Calculated properties

DFT-PBEsol run on HgPb3Se2Te2 (space group #65), +1.2% isotropic strain within the (010) plane finished: V/N = 30 Å3/atom
PET-OMAD-S (machine-learned potential) run on GePd (space group #216) finished: V/N = 21 Å3/atom; vs expt.: GePd (Pnma): volume = 15.75 Å³/atom (diffraction)
DFT-PBEsol run on AgAlCd2Se4 (space group #8), +3% uniaxial strain parallel to [100] finished: V/N = 26 Å3/atom
DFT-PBEsol run on AuCNb2 (space group #194), +1% isotropic strain within the (11-20) plane finished: V/N = 15 Å3/atom
DFT-PBEsol run on BaLuP2O8 (space group P-3m1), at 4 GPa finished: V/N = 15 Å3/atom
WC run on H6MgPbSr (space group #156) finished: V/N = 12 Å3/atom
MACE-MPA-0 (machine-learned potential) run on AsTeU (space group #129) finished: V/N = 25 Å3/atom; vs expt.: volume = 25.36 Å³/atom (diffraction)
DFT-HSE06 run on CaN2O8Ti (space group #12) finished: V/N = 11 Å3/atom
DFT-PBEsol run on ordered Hf0.5Ti1.5N (space group #99), +0.75% uniaxial strain parallel to [001] finished: V/N = 13 Å3/atom
DFT-PBEsol run on Cs2S2Se (space group #36), -2% uniaxial strain parallel to [001] finished: V/N = 33 Å3/atom
AM05 run on BrCsF6 (space group #166) finished: V/N = 19 Å3/atom; vs expt.: BrCsF6 (R-3): volume = 17.48 Å³/atom (diffraction)
DFT-r2SCAN run on Co3CuPt (space group #160), under 7.5 GPa finished: V/N = 12 Å3/atom